Calculated properties

Q: What does DFT (PBEsol) give for Li5Ga2Al2 in P-3m1?
A: The cell volume per atom is 15.0 Å3/atom.

Task: estimate the r2SCAN+U result for Zn7NiO8 in R3m.
Answer: cell volume per atom 11.8 Å3/atom

Q: What does r2SCAN+rVV10 give for ordered Hg0.5Zn0.5Te in I-42d?
A: The cell volume per atom is 31.1 Å3/atom.

Task: estimate the r2SCAN+rVV10 result for HfBeSi in I4_1md.
Answer: cell volume per atom 14.0 Å3/atom

Task: estimate the DFT (r2SCAN) result for ordered Ga0.5Al0.5I2 in C2/c.
Answer: cell volume per atom 42.5 Å3/atom

Task: estimate the r2SCAN+U result for lead nickel vanadate in I4_1cd.
Answer: cell volume per atom 12.1 Å3/atom

Q: What does r2SCAN+D4 give for PtP2 in R-3m?
A: The cell volume per atom is 17.2 Å3/atom.
In experiments on PtP2 (Pa-3), the volume is 15.40 Å³/atom (diffraction).

Task: estimate the r2SCAN+rVV10 result for ordered W0.25Mo0.75Se2 in P-6m2.
Answer: cell volume per atom 20.6 Å3/atom

Task: estimate the DFT (r2SCAN) result for CdInGeAsSeCl2 in P-3m1.
Answer: cell volume per atom 27.4 Å3/atom

Task: estimate the DFT (r2SCAN) result for CaMn2Si2 in I4/mmm.
Answer: cell volume per atom 17.6 Å3/atom

Q: What does DFT (r2SCAN) give for CaSn4 in Cmcm?
A: The cell volume per atom is 27.5 Å3/atom.

Q: What does DFT (r2SCAN) give for Sc4Ru3Al in Im-3m?
A: The cell volume per atom is 17.0 Å3/atom.

Task: estimate the r2SCAN+D4 result for NbWONI4 in P1.
Answer: cell volume per atom 27.3 Å3/atom

Task: estimate the r2SCAN+rVV10 result for Au2Sb2TeSe in Cc.
Answer: cell volume per atom 26.0 Å3/atom

Q: What does r2SCAN+U give for K8Ba7Cu8O15 in Pm?
A: The cell volume per atom is 19.6 Å3/atom.

Q: What does r2SCAN+rVV10 give for Tl2BaSnTe4 in I-42d?
A: The cell volume per atom is 37.4 Å3/atom.